DFT results

1. cubic Ac1 Al1 O3 (space group Pm-3m): r²SCAN, at 300 K with vibrations volume at 300 K with vibrations by r2SCAN 11.67 Å³ per atom
2. B20 cobalt monosilicide (space group P2$_{1}$3): r²SCAN, at 300 K with vibrations volume at 300 K with vibrations by r2SCAN 10.64 Å³ per atom
3. tetragonal Co2 Fe1 (space group P4/mmm): r²SCAN, at 300 K with vibrations volume at 300 K with vibrations by r2SCAN 11.37 Å³ per atom
4. TiB (space group Cmcm): r²SCAN, at 300 K with vibrations volume at 300 K with vibrations by r2SCAN 10.69 Å³ per atom; vs experimental value: TiB (Pnma): volume 10.67 Å³/atom (diffraction)
5. B20 manganese silicide: r²SCAN, at 300 K with vibrations volume at 300 K with vibrations by r2SCAN 11.96 Å³ per atom; vs experimental value: volume 11.82 Å³/atom (diffraction)
6. Li4TiO4 (space group Cmcm): r²SCAN, at 300 K with vibrations volume at 300 K with vibrations by r2SCAN 10.10 Å³ per atom
7. HfNb3C4 (space group R-3m): r²SCAN, at 300 K with vibrations volume at 300 K with vibrations by r2SCAN 11.63 Å³ per atom
8. MgZn3Se4 (space group I-42m): r²SCAN, at 300 K with vibrations volume at 300 K with vibrations by r2SCAN 23.79 Å³ per atom
9. TbNi6Ge4 (space group P-6m2): r²SCAN, at 300 K with vibrations volume at 300 K with vibrations by r2SCAN 13.62 Å³ per atom
10. 3C-carborundum: r²SCAN, at 300 K with vibrations volume at 300 K with vibrations by r2SCAN 10.43 Å³ per atom; vs experimental value: volume 10.35 Å³/atom (diffraction)
11. ziesite (copper divanadate): r²SCAN, at 300 K with vibrations volume at 300 K with vibrations by r2SCAN 13.37 Å³ per atom; vs experimental value: volume 13.30 Å³/atom (diffraction)
12. monoclinic Ag3 F6 Zn1 (space group P2$_{1}$/c): r²SCAN, at 300 K with vibrations volume at 300 K with vibrations by r2SCAN 13.76 Å³ per atom
13. tetragonal N5 Ta4 (space group I4/m): r²SCAN, at 300 K with vibrations volume at 300 K with vibrations by r2SCAN 11.26 Å³ per atom
14. tetragonal Ca1 Cu2 O4 (space group I4$_{1}$/a): r²SCAN, at 300 K with vibrations volume at 300 K with vibrations by r2SCAN 11.06 Å³ per atom
15. ε-FeSi (space group P213): r²SCAN, at 300 K with vibrations volume at 300 K with vibrations by r2SCAN 11.09 Å³ per atom
16. alpha-Zn2V2O7 (space group C2/c): r²SCAN, at 300 K with vibrations volume at 300 K with vibrations by r2SCAN 13.24 Å³ per atom; vs experimental value: Zn2V2O7 (C2/m): volume 12.71 Å³/atom (diffraction)